Within PET-OMAD-S (machine-learned potential), NiAs-type titanium(II) sulfide (under uniaxial strain of -0.5% in the [0001] direction) is found to have a V/N of 14.2 Å³ per atom. Measurements on unstrained TiS (P63/mmc) find a volume of 15.18 Å³/atom (diffraction).